Computed values

Within N12-SX, barium hexafluorotitanate (BaTiF<sub>6</sub>) in Cmme, No. 67 is found to have a calculated direct band gap of 6.070 eV.

Within TASK, the calcium lanthanum silver fluoride Ca<sub>2</sub>LaAgF<sub>8</sub> in I4/mmm, No. 139 is found to have a calculated direct band gap of 5.400 eV.

Li<sub>4</sub>NCl in R-3m, No. 166 was studied in PBE0@PBE, where its calculated direct band gap equals 3.798 eV.

Sr2ZnSe2F2 in P-4m2 (on the lattice of Sr2ZnTe2F2) was studied in GW (G0W0 from r2SCAN), where its calculated direct band gap equals 3.013 eV.

the indium aluminum nitride In<sub>2</sub>Al<sub>3</sub>N<sub>5</sub> in R-3m, No. 166 (under an applied pressure of 2.5 GPa) was studied in DFT (PBEsol), where its calculated direct band gap equals 2.424 eV.

wolframite-type GaTaO4 in P2/c (+1.2% biaxial strain in the (001) plane) was studied in GW (G0W0 from HSE06), where its calculated direct band gap equals 6.006 eV.

BiMoN3 in Cmcm (on the lattice of YMoN3) was studied in HSE06 hybrid DFT, where its calculated direct band gap equals 2.084 eV.

Within HSE06 hybrid DFT, Al<sub>8</sub>P<sub>4</sub>As<sub>3</sub>Sb in P3m1, No. 156 is found to have a calculated direct band gap of 1.193 eV.

GeSi5 in Imm2 was studied in SOGGA11-X, where its calculated direct band gap equals 3.443 eV.

Within HSE06 hybrid DFT, Cu<sub>3</sub>VS<sub>2</sub>Te<sub>2</sub> in Cmm2, No. 35 is found to have a calculated direct band gap of 1.602 eV.

Within GW (G0W0 from HSE06), the strontium molybdenum selenide SrMoSe<sub>4</sub> in I4<sub>1</sub>/a, No. 88 is found to have a calculated direct band gap of 1.487 eV.

K2GeH6 in P-3m1 (on the lattice of K2SiH6) was studied in HSE06 hybrid DFT, where its calculated direct band gap equals 2.011 eV.

the strontium tin oxide Sr<sub>3</sub>SnO<sub>4</sub> in Amm2, No. 38 was studied in evGW0@r2SCAN, where its calculated direct band gap equals 3.511 eV.

luzonite-type InGa<sub>3</sub>N<sub>4</sub> (under uniaxial strain of +2% in the [110] direction, other dimensions fixed) was studied in r2SCAN+rVV10, where its calculated direct band gap equals 1.155 eV. In experiments on In0.25Ga0.75N (alloy, wurtzite, P63mc), the band gap is 2.71 eV (film, spectroscopic ellipsometry).

the potassium lutetium selenide KLuSe<sub>2</sub> in P-3m1, No. 164 was studied in r2SCAN+D3(BJ), where its calculated direct band gap equals 2.911 eV.

the zinc mercury telluride ZnHg<sub>3</sub>Te<sub>4</sub> in P-43m, No. 215 was studied in TASK, where its calculated direct band gap equals 0.303 eV.

Within r2SCAN meta-GGA, the cesium strontium lead selenide Cs<sub>2</sub>SrPb<sub>2</sub>Se<sub>4</sub> in C2/m, No. 12 ((001) biaxial strain, ε = -1%) is found to have a calculated direct band gap of 1.450 eV.

BFCl2 in Cmcm was studied in TASK, where its calculated direct band gap equals 7.247 eV.

carbon (C) in Fd-3m, No. 227 (uniaxial [111] strain of -2.4%) was studied in DD-r2SCANH, where its calculated direct band gap equals 7.024 eV. Experiment gives unstrained C (diamond, Fd-3m) a smallest direct gap of 7.3 eV (298 K).

the potassium calcium chloride K<sub>2</sub>CaCl<sub>4</sub> in C2/m, No. 12 (+2% biaxial strain in (010), no Poisson relaxation) was studied in HSEsol, where its calculated direct band gap equals 6.235 eV.

Na<sub>3</sub>In<sub>3</sub>SeS<sub>5</sub> in P31m, No. 157 (under an applied pressure of 0.5 GPa) was studied in DFT-LDA, where its calculated direct band gap equals 1.590 eV.

Na2CuPS4 in I-42m was studied in HSEsol, where its calculated direct band gap equals 2.589 eV and its hole effective mass m<sub>h</sub>* harmonically averaged over directions equals 1.190 m₀.

Within HSE06 hybrid DFT, MgCd<sub>4</sub>SeTe<sub>4</sub> in Imm2, No. 44 (same cell size and shape as MgZn<sub>4</sub>SeTe<sub>4</sub>) is found to have a calculated direct band gap of 2.177 eV.

Within HSE06 hybrid DFT, the magnesium silver phosphide MgAgP in P4/nmm, No. 129 is found to have a calculated direct band gap of 0.192 eV.